DFT results

With PET-OMat-S (machine-learned potential), we obtain for Zn₃SeTe₂ (P6₃mc) a volume per atom of 28 Å³ per atom.

Calculations on TiVRuSn (F-43m) with PBEsol yield a volume per atom of 16 Å³ per atom.

With PBEsol, we obtain for Rb₂SrSn₂Se₄ (C2/m) a volume per atom of 32 Å³ per atom.

With PBEsol, we obtain for LaIr₂Ge₂ (P4/nmm) a volume per atom of 18 Å³ per atom.

Calculations on InSnSb (F-43m) with r2SCAN yield a volume per atom of 32 Å³ per atom.

Calculations on Fr₂KYBr₆ (Fm-3m) with PET-MAD-S 1.6+D3(BJ) (machine-learned potential) yield a volume per atom of 40 Å³ per atom.

Calculations on Sc₅SnTe₅ (C2/m) with PBEsol yield a volume per atom of 26 Å³ per atom.

Calculations on Ta₄Mn (I4/m) with r2SCAN yield a volume per atom of 17 Å³ per atom.

Calculations on HfTiPd₄Al₂ (P-6m2) with PBEsol yield a volume per atom of 16 Å³ per atom.

With PET-OMAD-S (machine-learned potential), we obtain for Pb₂GeTe₂Se (C2/c) a volume per atom of 29 Å³ per atom.

Calculations on Ti₄FeRh (P4/mmm) with r2SCAN+rVV10 yield a volume per atom of 15 Å³ per atom.

Calculations on YScTa₂O₈ (P2) with PBEsol yield a volume per atom of 12 Å³ per atom.

Calculations on Co₃Si₃Ge (Cm) with SG4 yield a volume per atom of 13 Å³ per atom.

With PBEsol, we obtain for LaHfSbO₆ (P312) a volume per atom of 14 Å³ per atom.

With r2SCAN, we obtain for SrPd2Sb (Pnma) a volume per atom of 23 Å³ per atom.

Calculations on Y₂Ni₃Cu (P6₃/mmc) with PET-OMat-S (machine-learned potential) yield a volume per atom of 16 Å³ per atom.

Calculations on Co₃RuNi₄Si₄ (Pm) with r2SCAN yield a volume per atom of 11 Å³ per atom.

With PBEsol, we obtain for LaYSn₂ (Pm) a volume per atom of 29 Å³ per atom.

Calculations on Na₂AgCl₃ (Immm) with PBEsol yield a volume per atom of 21 Å³ per atom.

With PET-OMat-S (machine-learned potential), we obtain for HfWO₅ (P1) (remark: doubtful) a volume per atom of 14 Å³ per atom.

With r2SCAN, we obtain for Sc₃PdGa₂ (P4/mmm) a volume per atom of 18 Å³ per atom.

Calculations on SrMg₂CrN₄ (Pmn2₁) with HSE06 yield a volume per atom of 14 Å³ per atom.

With PET-OMAD-S (machine-learned potential), we obtain for W₂Pt₃Pd (Pmm2) a volume per atom of 15 Å³ per atom.

With r2SCAN, we obtain for TiCoGe (Pnma) a volume per atom of 14 Å³ per atom.

Calculations on CoPt₅ (P-62m) with PET-OMat-S (machine-learned potential) yield a volume per atom of 15 Å³ per atom.

With PET-OMat-S (machine-learned potential), we obtain for L21 ErAg₂In a volume per atom of 21 Å³ per atom. Experimentally, it has a volume of 20.37 Å³/atom (diffraction).

With HSE06, we obtain for Hf₂ZrNi₄Ge₂Si₂ (Imm2) a volume per atom of 14 Å³ per atom.

With PET-MAD-S 1.6 (machine-learned potential), we obtain for KAg₃ClF₅ (Pm) a volume per atom of 18 Å³ per atom.

Calculations on LaB₄C₄ (P-6m2) with r2SCAN yield a volume per atom of 13 Å³ per atom.

Calculations on In6Te2SeS12 (I4/m) with PET-OMat-S (machine-learned potential) yield a volume per atom of 28 Å³ per atom.

With rMS-RPBEl, we obtain for MoRu₂ (P6₃/mmc) a volume per atom of 14 Å³ per atom.

Calculations on RuIr2NiAl4 (P4mm) with MACE-MPA-0 (machine-learned potential) yield a volume per atom of 13 Å³ per atom.